Calculated properties

Q: What does DFT-r2SCAN give for monoclinic FrAgCu₂S₂ [C2/c, No. 15] (P-1 order)?
A: The cell volume per atom is 29.7 Å^3/atom.

Task: estimate the MACE-MPA-0 (machine-learned potential) result for hexagonal CrV₃C₂N₂ [P6̄m2, No. 187].
Answer: cell volume per atom 9.1 Å^3/atom

Task: estimate the DFT (LDA) result for La4SbP2Te [P2/m].
Answer: cell volume per atom 29.3 Å^3/atom

Task: estimate the CHGNet 0.3.0 (machine-learned potential) result for tetragonal CaC₄O₄ [I4₁/amd, No. 141] (+0.8% uniaxial strain along [100]).
Answer: cell volume per atom 13.9 Å^3/atom

Q: What does DFT-r2SCAN give for trigonal Ga₂AlN₂P [P3m1, No. 156] (at 15 GPa)?
A: The cell volume per atom is 12.6 Å^3/atom.

Q: What does BEEF-vdW give for rhombohedral Y₃Sc₃Al₂N₈ [R3m, No. 160]?
A: The cell volume per atom is 12.0 Å^3/atom.

Task: estimate the PBEsol+D3(BJ) result for tetragonal Al₈Sn [I4/mmm, No. 139].
Answer: cell volume per atom 16.8 Å^3/atom

Q: What does MS1 give for cubic perovskite RbCdCl₃?
A: The cell volume per atom is 29.2 Å^3/atom.
Measurements on RbCdCl3 (Pnma) find a volume of 26.90 Å³/atom (diffraction).